Computed values

1. Ta2IrAl3 (P63/mmc): MACE-MPA-0 (machine-learned potential) V/N 15.6 Å^3/atom
2. Pb3CdS4 (Imm2): PET-MAD-S 1.6 (machine-learned potential) V/N 25.9 Å^3/atom
3. h-boron nitride: r2SCAN+rVV10 V/N 8.8 Å^3/atom; vs experiment: volume = 9.04 Å³/atom (diffraction)
4. K3AuBr2 (#71): PBEsol V/N 35.6 Å^3/atom